Compound  Symmetry  System  Method  Remark  Result  observed
TeSeO4  Ima2  -  AFQMC on cohesion (against r2SCAN)  -  correction by AFQMC to the cohesive energy -0.04 eV per atom  -
GaCoCr2  Immm  -  r2SCAN  -  formation energy -0.06 eV/atom  -
WCr3O6  R3  -  r2SCAN+U  -  magnetic moment 0.00 μB/atom  -
alpha-Mo3Gd2O12  -  -  r2SCAN  the magnetic order is undecided  largest atomic moment 6.88 μB; magnetisation 0.70 T; lead of parallel spins over the best other order 0.0 meV per magnetic atom  -
zinc-blende GaP  F-43m  -  r2SCAN  -  volume 20.3 Å³/atom  volume 20.24 Å³/atom (diffraction)
Pd3CoS  R-3c  (10-10)-oriented surface  PBEsol  -  surface energy 1.27 J/m2  -
RhSc3FeCu3O9  P3m1  -  r2SCAN+U  the magnetic order is undecided  magnetic moment 0.10 μB/atom  -
Fe3Co2Rh3  R-3m  -  r2SCAN  -  bulk modulus 211 GPa  -
1T'''-MoS2  P31m  -  r2SCAN+rVV10  -  magnetic moment 0.00 μB/atom  -
Ba4P2Te  I-42d  -  r2SCAN+rVV10  -  density 4.95 g/cm³; energy above competing phases -30 meV/atom; cohesive energy 4.17 eV/atom  -
AlHfO5B  C2/c  -  r2SCAN  -  volume 9.6 Å³/atom  -
CaSiF6  R-3  -  HSE06  -  theoretical band gap 10.16 eV  -
BiAl3O6  P21/c  -  r2SCAN+rVV10  -  formation energy -2.85 eV/atom  -
GeW2S6  P-6m2  -  r2SCAN+rVV10  -  density 6.07 g/cm³; energy above competing phases 203 meV/atom; cohesive energy 4.91 eV/atom; states at Fermi level 0.16 per eV per atom  -
IrHf3C2  P63/mmc  -  r2SCAN  -  magnetic moment 0.00 μB/atom  -
Fe3H  I-4m2  -  r2SCAN  -  volume 9.4 Å³/atom  -